Computed values

With DFT-HSE06, we obtain for monoclinic Cu2SiS3 a theoretical bandgap energy of 2.5 eV. In experiments on Cu2SiS3 (Cc), the band gap is 2.56 eV (powder).